First-principles data

| formula | symmetry | case | measured | functional | result |
|---|---|---|---|---|---|
| indium antimonide-I | - | - | shear modulus = 24.2 GPa (zincblende, isotropic polycrystal average), Young's modulus = 61.9 GPa (zincblende, isotropic polycrystal average), C11 = 67.2 GPa (single crystal, 298 K, adiabatic), C12 = 36.5 GPa (300 K), C44 = 30.2 GPa (ZnS type, single crystal, adiabatic), Poisson's ratio = 0.27 (sphalerite) | LDA | G_VRH 22.75 GPa; Hill-averaged Young's modulus 58.67 GPa; single-crystal elastic constant C11 66.81 GPa; single-crystal elastic constant C12 36.28 GPa; single-crystal elastic constant C44 29.72 GPa; Poisson's ratio (Voigt–Reuss–Hill average) 0.289 |
| AuMnV2O7 | C2 | - | - | PET-OMat-S (machine-learned potential) | G_VRH 33.59 GPa; Hill-averaged Young's modulus 86.06 GPa |
| Cs₆ZnSnTe₆ | Cm | - | - | PET-OMat-S+D3(BJ) (machine-learned potential) | G_VRH 4.18 GPa; Hill-averaged Young's modulus 11.20 GPa |
| InCu7O4 | P2/m | - | - | SevenNet-l3i5 (machine-learned potential) | G_VRH 9.32 GPa; Hill-averaged Young's modulus 26.68 GPa |
| Pd₆ZnBBi | P6̄ | - | - | SevenNet-l3i5 (machine-learned potential) | G_VRH 14.60 GPa; Hill-averaged Young's modulus 42.32 GPa; single-crystal elastic constant C11 146.5 GPa; single-crystal elastic constant C12 140.7 GPa; single-crystal elastic constant C13 129.7 GPa; single-crystal elastic constant C33 162.1 GPa |
| Na2GeS3 | Cmc21 | - | - | MACE-MPA-0+D3(BJ) (machine-learned potential) | G_VRH 11.47 GPa; Hill-averaged Young's modulus 30.88 GPa; Poisson's ratio (Voigt–Reuss–Hill average) 0.346; longitudinal sound speed in the polycrystalline material 4.474 km/s; S-wave velocity of the polycrystalline material 2.170 km/s; Debye temperature (elastic) 250.3 K |
| MnFePtNi₉ | P3m1 | - | - | MACE-MPA-0 (machine-learned potential) | G_VRH 94.07 GPa; Hill-averaged Young's modulus 244.9 GPa; single-crystal elastic constant C11 360.3 GPa; single-crystal elastic constant C12 145.8 GPa; single-crystal elastic constant C13 118.7 GPa; single-crystal elastic constant C33 367.7 GPa |
| Nb₄CN₃ | Pmn2₁ | - | - | PET-MAD-S 1.6 (machine-learned potential) | G_VRH 185.6 GPa; Hill-averaged Young's modulus 452.0 GPa; max. Γ phonon freq. (computed cell) 704.0 1/cm; ΔE vs. Pmm2 order 6.027 meV atom⁻¹; Poisson's ratio (Voigt–Reuss–Hill average) 0.218; longitudinal sound speed in the polycrystalline material 7.952 km/s |
| Sc₄In₃YN₈ | Pm | - | - | MACE-MPA-0 (machine-learned potential) | G_VRH 106.6 GPa; Hill-averaged Young's modulus 265.0 GPa; Poisson's ratio (Voigt–Reuss–Hill average) 0.243; longitudinal sound speed in the polycrystalline material 7.222 km/s; S-wave velocity of the polycrystalline material 4.210 km/s; Debye temperature (elastic) 598.9 K |
| Cd2HgSe3 | P3m1 | - | - | PET-OMat-S+D3(BJ) (machine-learned potential) | G_VRH 13.58 GPa; Hill-averaged Young's modulus 37.28 GPa; single-crystal elastic constant C11 72.00 GPa; single-crystal elastic constant C12 39.18 GPa; single-crystal elastic constant C13 34.97 GPa; single-crystal elastic constant C33 75.85 GPa |
| LiRuP | P-62m | - | - | PET-OMat-S (machine-learned potential) | G_VRH 70.04 GPa; Hill-averaged Young's modulus 179.1 GPa; single-crystal elastic constant C11 297.1 GPa; single-crystal elastic constant C12 105.0 GPa; single-crystal elastic constant C13 104.6 GPa; single-crystal elastic constant C33 123.0 GPa |
| Ta₂Nb₄AsP₅ | Imm2 | - | - | PET-OMAD-S (machine-learned potential) | G_VRH 95.33 GPa; Hill-averaged Young's modulus 243.3 GPa |
| AlNbO4 | Cmmm | - | - | MACE-MPA-0 (machine-learned potential) | G_VRH 99.05 GPa; Hill-averaged Young's modulus 254.6 GPa; Poisson's ratio (Voigt–Reuss–Hill average) 0.285; longitudinal sound speed in the polycrystalline material 8.326 km/s; S-wave velocity of the polycrystalline material 4.563 km/s; Debye temperature (elastic) 687.4 K |
| Cr₄MoCAs₄ | P3m1 | - | - | PET-OMat-S (machine-learned potential) | G_VRH 96.97 GPa; Hill-averaged Young's modulus 243.2 GPa; single-crystal elastic constant C11 247.8 GPa; single-crystal elastic constant C12 79.92 GPa; single-crystal elastic constant C13 140.9 GPa; single-crystal elastic constant C33 296.5 GPa |
| SnSi4C5 | R3m | - | - | PET-MAD-S 1.6 (machine-learned potential) | G_VRH 148.7 GPa; Hill-averaged Young's modulus 356.0 GPa; single-crystal elastic constant C11 413.5 GPa; single-crystal elastic constant C12 106.0 GPa; single-crystal elastic constant C13 61.24 GPa; single-crystal elastic constant C33 479.1 GPa |
| B2 AlRh | - | on the lattice of MnRh | - | PET-OMat-S (machine-learned potential) | G_VRH 83.78 GPa; Hill-averaged Young's modulus 215.2 GPa; single-crystal elastic constant C11 258.0 GPa; single-crystal elastic constant C12 120.5 GPa; single-crystal elastic constant C44 95.63 GPa; Poisson's ratio (Voigt–Reuss–Hill average) 0.284 |